Calculated properties

Task: estimate the a Pourbaix diagram (r²SCAN, with tabulated energies of ions and oxides) result for hexagonal Zr6CoBi2 [#189] (pH: 7).
Answer: Pourbaix decomposition energy at pH 7 and 0 V 3.54 eV/atom, mole fraction of constituent elements other than O and H leached or evolved as gas at 0 V, pH 7 11 % and volume of oxygen-bearing solid decomposition products relative to the original volume at 0 V and pH 7 1.1

Q: What does a Pourbaix diagram (r²SCAN, with tabulated energies of ions and oxides) give for Sc3OsCu2 [P-3m1] (pH: 7)?
A: The Pourbaix decomposition energy at pH 7 and 0 V is 2.50 eV/atom, the mole fraction of constituent elements other than O and H leached or evolved as gas at 0 V, pH 7 is 0.00 % and the volume of oxygen-bearing solid decomposition products relative to the original volume at 0 V and pH 7 is 0.9.

Task: estimate the a Pourbaix diagram (r²SCAN, with tabulated energies of ions and oxides) result for tetragonal Zr2Ga [#140] (pH: 7).
Answer: Pourbaix decomposition energy at pH 7 and 0 V 3.89 eV/atom, mole fraction of constituent elements other than O and H leached or evolved as gas at 0 V, pH 7 0.00 % and volume of oxygen-bearing solid decomposition products relative to the original volume at 0 V and pH 7 1.6